Compound & Space group & Case & Theory & Remark & Result & measured \\
\hline
InGaAs (25% In)–aluminum arsenide heterointerface (substrate: GaAs(001)) & - & - & HSE06+SOC & - & CBO (AlAs − In0.25Ga0.75As) 0.345 eV; VBO (In0.25Ga0.75As − AlAs) 0.677 eV; calculated bandgap of In0.25Ga0.75As 0.950 eV; calculated bandgap of AlAs 1.97 eV & - \\
fcc gold (111) deposited on rhombohedral antimony (0001), fit 2 & - & - & r2SCAN+rVV10 & - & interface separation energy 1.06 J/m2; shortest interfacial contact distance 2.67 angstrom; contact potential Vc 1.08 eV & - \\
Pnma GeS(100) on P63/mmc MoTe2(0001) & - & - & r2SCAN+rVV10 with HSE06 band edges & - & VBO (GeS − MoTe2) -0.0108 eV; CBO (GeS − MoTe2) 0.469 eV & - \\
orthorhombic copper monotelluride (001)/chalcopyrite CaGeN2 (001) Schottky contact & - & - & r2SCAN+rVV10 with HSE06 band edges & this method failed a lab check: a barrier's change between two metals on one substrate & φBn 2.40 eV; φBp 1.61 eV & - \\
zircon-type zirconium silicate (110) on top of tetragonal iron trigallide (101) & - & - & r2SCAN+rVV10 with HSE06 band edges & - & VBO (ZrSiO4 − FeGa3) -3.71 eV; CBO (ZrSiO4 − FeGa3) 1.85 eV & - \\
BaPdO3 & Pm-3m & - & r²SCAN & - & V/N 13 Å3/atom & - \\
CaTaB4 & P6/mmm & - & r²SCAN & - & V/N 10 Å3/atom & - \\
α-Ta (110) deposited on trigonal CaMg2As2 (10-11) & - & - & r2SCAN+rVV10 & this method failed a lab check: work of separation & interface separation energy 1.50 J/m2 & - \\
cubic Laves phase NdPt2 (100) deposited on orthorhombic yttrium monosilicide (001) & - & - & r2SCAN+rVV10 & - & interface separation energy 2.78 J/m2; shortest interfacial contact distance 2.41 angstrom; contact potential Vc 1.08 eV & - \\
cubic yttrium oxide (110) on top of tetragonal Ga2AsP (112) [zincblende (110)] & - & - & r2SCAN+rVV10 with HSE06 band edges & - & VBO (Y2O3 − Ga2AsP) -3.24 eV; CBO (Y2O3 − Ga2AsP) 0.682 eV & - \\
monoclinic Cs2PaF7 (001) deposited on cubic strontium oxide (100) & - & - & r2SCAN+rVV10 & - & interface separation energy 0.767 J/m2; shortest interfacial contact distance 2.13 angstrom; interface dipole Δ 1.76 eV & - \\
cubic ceria (111) on top of antifluorite lithium oxide (111) & - & - & r2SCAN+rVV10 with HSE06 band edges & - & VBO (CeO2 − Li2O) -1.79 eV; CBO (CeO2 − Li2O) -4.98 eV & - \\
rhombohedral MgPSe3 (0001) deposited on tetragonal Ca4Sb2O (001) & - & - & r2SCAN+rVV10 & - & interface separation energy 0.298 J/m2; shortest interfacial contact distance 3.49 angstrom; interface dipole Δ 0.0935 eV & - \\
I4/m Hf5Te4(110) on P63/mmc CuS(0001) & - & - & r2SCAN+rVV10 & - & shortest interfacial contact distance 2.38 angstrom & - \\
cubic strontium telluride (100) deposited on half-Heusler NdPdBi (110), fit 2 & - & - & r2SCAN+rVV10 & - & interface separation energy 0.663 J/m2; shortest interfacial contact distance 3.16 angstrom; interface dipole Δ -0.383 eV & - \\
Sc5Ge3 & P63/mcm & (10-10) surface & r²SCAN & - & surface energy γ 1.6 J/m2 & - \\
molybdenum/cadmium selenide (10-10) & - & - & r²SCAN & - & interface energy per unit area 1.16 J/m2 & - \\
L12 DyAl3 & - & partner: Al(111) & r²SCAN & - & work of adhesion Wad on Al(111) (r2SCAN) 2.06 J/m2 & - \\
gallium antimonide–Hg0.1875Cd0.625Mg0.1875S0.3125Se0.6875 heterointerface (substrate: GaSb(110)) & - & - & HSE06+SOC & this method failed a lab check: barrier for electrons & CBO (Hg0.1875Cd0.625Mg0.1875S0.3125Se0.6875 − GaSb) -0.666 eV & - \\
cubic bismuth orthosilicate (110) deposited on sillenite Bi12GeO20 (110) & - & - & r2SCAN+rVV10 & - & interface separation energy 0.825 J/m2; shortest interfacial contact distance 2.14 angstrom; interface dipole Δ 0.401 eV & - \\
aluminum arsenide–Al0.75Ga0.25P0.6875Sb0.3125 heterointerface (substrate: GaAs(110)) & - & - & HSE06+SOC & - & CBO (Al0.75Ga0.25P0.6875Sb0.3125 − AlAs) -0.0516 eV; VBO (AlAs − Al0.75Ga0.25P0.6875Sb0.3125) -0.457 eV; calculated bandgap of AlAs 1.97 eV; calculated bandgap of Al0.75Ga0.25P0.6875Sb0.3125 1.46 eV & - \\
rhombohedral aluminum fluoride (01-12) deposited on trigonal CaZn2As2 (0001) & - & - & r2SCAN+rVV10 & - & interface separation energy 0.303 J/m2; shortest interfacial contact distance 2.10 angstrom; interface dipole Δ -0.194 eV & - \\
bismuth (0001) deposited on β-gallia-type gallium oxide (100) & - & - & r2SCAN+rVV10 with HSE06 band edges & - & φBn 0.618 eV & - \\
cubic argon (100) deposited on hexagonal silicon nitride (10-10), fit 2 & - & - & r2SCAN+rVV10 & - & interface separation energy 0.170 J/m2; shortest interfacial contact distance 3.36 angstrom; interface dipole Δ -0.169 eV & - \\
Cmcm BaPdS2(010) on P-3m1 MgI2(0001), fit 2 & - & - & r2SCAN+rVV10 with HSE06 band edges & - & VBO (BaPdS2 − MgI2) 2.47 eV; CBO (BaPdS2 − MgI2) -0.463 eV & - \\
germanium–gallium arsenide heterointerface (substrate: AlAs(110)) & - & - & HSE06+SOC & - & VBO (Ge − GaAs) 0.581 eV; calculated bandgap of Ge 0.670 eV; calculated bandgap of GaAs 1.27 eV & the interface of Ge with GaAs: valence band offset = 0.56 eV (in size) \\
cubic LaZn (111) deposited on α-ThSiO4 (110) & - & - & r2SCAN+rVV10 & this method failed a lab check: work of separation & interface separation energy 1.39 J/m2 & - \\
MgS0.625Te0.375/MgS0.3125Se0.6875 on InP(001) & - & - & HSE06+SOC & - & CBO (MgS0.3125Se0.6875 − MgS0.625Te0.375) -0.166 eV; VBO (MgS0.625Te0.375 − MgS0.3125Se0.6875) 1.09 eV; calculated bandgap of MgS0.625Te0.375 2.73 eV; calculated bandgap of MgS0.3125Se0.6875 3.65 eV & - \\
zinc-blende InAs & - & - & r²SCAN & - & compression modulus 57 GPa & bulk modulus = 58 GPa \\
R-3m PtTe(0001) on I4/mmm ZrAl3(001) & - & - & r2SCAN+rVV10 & - & interface separation energy 1.34 J/m2; shortest interfacial contact distance 2.74 angstrom; contact potential Vc 0.506 eV & - \\
Ibam Ba2ZnBi2(110) on R-3m Sb2Te2Se(0001) & - & - & r2SCAN+rVV10 & - & interface separation energy 0.408 J/m2; shortest interfacial contact distance 3.38 angstrom; interface dipole Δ -1.45 eV & - \\
fcc gold (111) deposited on cubic lead selenide (111) & - & - & r2SCAN+rVV10 & this method failed a lab check: work of separation & interface separation energy 0.639 J/m2 & - \\